{"formula": "spinel MgSc2Se4", "case": "(110) slab", "xc": "r2SCAN", "E_ad (intact H2, r2SCAN) [eV]": -0.19}
{"formula": "A15 V3Si", "xc": "r²SCAN+rVV10", "volume per atom [Å^3/atom]": 12.7, "expt.": "volume = 13.24 Å³/atom (diffraction)"}
{"formula": "orthorhombic CuSe", "sg": "#63", "xc": "r²SCAN+rVV10", "enthalpy of formation [eV/atom]": -0.17, "expt.": "formation enthalpy = -36.8 kJ/mol (β, 298 K)"}
{"formula": "columbite CaNb2O6", "xc": "HSE06", "calculated band gap E_g [eV]": 5.34}
{"formula": "tetragonal TlGaTe2", "sg": "#140", "case": "spin-paired calculation", "xc": "r2SCAN", "enthalpy of formation [eV/atom]": -0.04}
{"formula": "KSr4(BO3)3", "sg": "Ama2", "xc": "r2SCAN", "net magnetization [Bohr magnetons per atom]": 0.00}
{"formula": "orthorhombic LuIn2", "sg": "#65", "case": "(010) slab", "xc": "r2SCAN", "remark": "on (010), O next to Lu, H to In and Lu", "activation barrier E_a for H2O(ads) dissociation calculated with the r2SCAN functional [eV]": 0.75, "H2O dissociation TS energy (r2SCAN) [eV]": -0.226}
{"formula": "monoclinic Ag2PdF5", "sg": "#15", "xc": "r2SCAN", "compression modulus [GPa]": 60}